How well do first-principles methods describe C4H16I4N2O2Sn (P21/c)?

Volume. Calculations give 13.38 Å³/atom with r2SCAN+rVV10. Experiment gives 13.93 Å³/atom (296 K, diffraction).